At the hybrid DFT (HSE06) level, the (100) surface of PtPd2Ag6 [C2/m] (4.2 Å film) shows a calculated energy band gap of 0.00 eV.
At the EV93 level, PtAs [P63/mmc] shows a calculated energy band gap of 0.00 eV.
According to DFT-PBEsol, the (010) facet of Hf₂N₂O [P2₁/m] (6.8 Å slab) has a calculated energy band gap of 1.73 eV.
According to hybrid DFT (HSE06), Br₂HK [I4/mcm] has a calculated energy band gap of 5.53 eV.
According to DFT-PBEsol, As₂C₆PSe₃Zr₁₂ [P6̄2m] has a calculated energy band gap of 0.00 eV.
According to DFT-PBEsol, the (100) facet of Au₂Pd₆Zr [C2/m] (12.6 Å slab) has a calculated energy band gap of 0.00 eV.
According to optB88-vdW, the (100) facet of BFeSr [P4/nmm] (9.2 Å slab) has a calculated energy band gap of 0.00 eV.
According to DFT (r2SCAN), BiHf₂SbTi₄ [P1̄] has a calculated energy band gap of 0.00 eV.
According to DFT (r2SCAN), the (110) facet of RuTa₈ [I4/mmm] (13.8 Å slab) has a calculated energy band gap of 0.00 eV.
According to DFT (LDA), AlAs₂In₂P [I4̄m2] has a calculated energy band gap of 0.40 eV.
At the r2SCAN+rVV10 level, cubic perovskite FeO₃Sr [Pm3̄m] shows a calculated energy band gap of 0.00 eV. When FeO3Sr (Pm-3m) is measured, the band gap is 0.0 eV (film, ellipsometry).
At the HSEsol level, a (110) film of MgYAuAg (about 7 Å thick, with Cu for the outermost Ag) shows a calculated energy band gap of 0.00 eV.
According to SCAN+rVV10, As₂OS [P1̄] has a calculated energy band gap of 0.00 eV.
At the DFT-PBEsol level, the (100) surface of TiCrN [P4/nmm] (4.4 Å film) (remark: doubtful) shows a calculated energy band gap of 0.00 eV.
According to DFT-PBEsol, the (101) facet of Ag₉Cu [P4/mmm] (8.5 Å slab) has a calculated energy band gap of 0.00 eV.
According to hybrid DFT (HSE06), a (110) film of Au8Sb (about 13 Å thick, with Cu for the outermost Au) has a calculated energy band gap of 0.00 eV.
At the hybrid DFT (HSE06) level, the (112̄0) facet of GeIrTi [P6̄m2] (10.6 Å slab) shows a calculated energy band gap of 0.00 eV. Experiment gives bulk GeIrTi (Pnma) a band gap of 0 eV (a metal, no gap).
At the DFT (r2SCAN) level, the (112̄0) facet of AsHf₂P [R3m] (9.1 Å slab) shows a calculated energy band gap of 0.00 eV.
At the optB86b-vdW level, antiperovskite Mn₄N [Pm3̄m] shows a calculated energy band gap of 0.00 eV.
According to r2SCAN+SOC, MoTa₄V [P4/mmm] has a calculated energy band gap of 0.00 eV.
According to DFT (LDA), AlAuCuInTe₄ [C2] (remark: doubtful: the gap is so narrow that the bands may be crossed or inverted) has a calculated energy band gap of 0.05 eV.
At the DFT (r2SCAN) level, Be2Pr2GeO7 [P-421m] (remark: not the ground state) shows a calculated energy band gap of 1.06 eV.
According to vdW-DF2, FeHf₃ [Cmcm] has a calculated energy band gap of 0.00 eV.
At the hybrid DFT (HSE06) level, Co₄Fe₂Mn₂Pd [C2/m] shows a calculated energy band gap of 0.00 eV.
According to hybrid DFT (HSE06), the (110) facet of Cd₂Rb₂SSe₂ [C2/m] (12.2 Å slab) has a calculated energy band gap of 2.52 eV.
At the SG4 level, Cd₃SSeTe₄Zn₃ [Cm] shows a calculated energy band gap of 0.65 eV.
At the DFT (r2SCAN) level, the (100) facet of Ga₂IrLa₅ [Pbam] (7.9 Å slab) shows a calculated energy band gap of 0.00 eV.
At the hybrid DFT (HSE06) level, the (010) surface of Sc4GaN5 [Immm] (8.9 Å film) shows a calculated energy band gap of 1.64 eV.
At the DFT (r2SCAN) level, the (010) facet of O₆PbSnSr₂ [P2₁/c] (5.9 Å slab) shows a calculated energy band gap of 1.73 eV.
At the WC level, the (100) facet of Al₂CaSe₄ [I422] (11.2 Å slab) shows a calculated energy band gap of 2.69 eV.
At the hybrid DFT (HSE06) level, the (110) facet of Pt₈Ta [I4/mmm] (17.7 Å slab) shows a calculated energy band gap of 0.00 eV.
According to DFT-PBEsol, the (001) facet of NbNiSi [Pnma] (7.0 Å slab) has a calculated energy band gap of 0.00 eV.